First-principles data

compound & symmetry & case & measured & functional & remark & result \\
\hline
BiRuO$_{3}$ & R3c & - & - & DFT-PBE & - & lowest Γ-point phonon frequency excluding acoustic modes (imaginary reported as negative) 73.48 cm^-1 \\
Li5Cl4Br & I4/mmm & at 8 GPa & LiBr0.2Cl0.8 (alloy, Fm-3m): highest zone-centre phonon 189 cm⁻¹ (film, 295 K, far-infrared transmission minimum) & PET-OMAD-S (machine-learned potential) & without LO-TO splitting & highest-frequency Γ mode without LO–TO splitting 436 cm^-1 \\
TaWO$_{4}$ & P$\bar{4}$2$_{1}$m & +1.5% uniaxial strain parallel to [100] & - & DFT-PBE & - & N(E) within ~0.4 eV of E$_{F}$ 0.365 states/eV per atom \\
alpha-GeTe & R3m & +1.6% biaxial strain in the (11-20) plane & unstrained GeTe (R3m): optical gap 0.5 eV & DFT (LDA) & - & theoretical E$_{g}$ 0.3 eV \\